Calculated properties

According to r2SCAN meta-GGA, Hf2Sc4Si6O19N2 [C2/m, no. 12] has an incompressibility of 180 GPa.
At the r²SCAN+D4 level, La2GeI2 [R-3m, no. 166] shows an incompressibility of 21 GPa.
According to r²SCAN+U, Cs4FeRuO6 [P2/c] has an incompressibility of 46 GPa.
According to r2SCAN meta-GGA, LaCsSiO4 [P2_12_12_1, no. 19] has an incompressibility of 30 GPa.
At the r2SCAN meta-GGA level, SnNaF3 [Pnma, no. 62] shows an incompressibility of 28 GPa.
According to r2SCAN meta-GGA, Fe2KAs2 [I4/mmm, no. 139] has an incompressibility of 36 GPa. When it is measured, the bulk modulus is 40 GPa (tetragonal ThCr2Si2-type, powder, 300 K, high-pressure synchrotron XRD).
At the r2SCAN meta-GGA level, TaTi3Mg4N8 [R-3m, no. 166] shows an incompressibility of 221 GPa.
At the r²SCAN+rVV10 level, ThBe2B2O7 [Pmn2_1, no. 31] shows an incompressibility of 194 GPa.
At the r²SCAN+U level, MgThV2O8 [P21] shows an incompressibility of 52 GPa.
At the r2SCAN meta-GGA level, Mn4SbTe4 [I-4, no. 82] shows an incompressibility of 25 GPa.
At the r²SCAN+rVV10 level, InAs [Pbam] shows an incompressibility of 58 GPa. When InAs (phase not stated) is measured, the bulk modulus is 57.9 GPa (293 K, from single-crystal elastic constants).
According to r²SCAN+rVV10, SnO [R3, no. 146] has an incompressibility of 35 GPa. Experiment gives SnO (P4/nmm) a bulk modulus of 35 GPa.
According to r2SCAN meta-GGA, V2CH [R-3m, no. 166] has an incompressibility of 243 GPa.
According to r2SCAN meta-GGA, Ti4LaSr3N8 [Pmm2, no. 25] has an incompressibility of 137 GPa.
According to r2SCAN meta-GGA, TaTi3S6 [R-3, no. 148] has an incompressibility of 92 GPa.
At the r²SCAN+U+rVV10 level, ScCuRb2Cl6 [Fm-3m, no. 225] shows an incompressibility of 39 GPa.
At the r2SCAN meta-GGA level, SnHfO4 [P2_1/c, no. 14] shows an incompressibility of 190 GPa.
At the r2SCAN meta-GGA level, CdSrO2 [R-3m, no. 166] shows an incompressibility of 116 GPa.
At the r²SCAN+rVV10 level, Bi4Cd2Mg2Li3Na [P-42m, no. 111] shows an incompressibility of 36 GPa.
At the r²SCAN+rVV10 level, HgLi2Te2 [Fdd2, no. 43] shows an incompressibility of 28 GPa.
According to r²SCAN+rVV10, HgI2O6 [P2_1, no. 4] has an incompressibility of 37 GPa.
According to r2SCAN meta-GGA, SiS2 [I213] has an incompressibility of 13 GPa.
According to r²SCAN+D4, SiAs [R3m, no. 160] has an incompressibility of 37 GPa.
At the r2SCAN meta-GGA level, RhTiLiSi [F-43m, no. 216] shows an incompressibility of 165 GPa.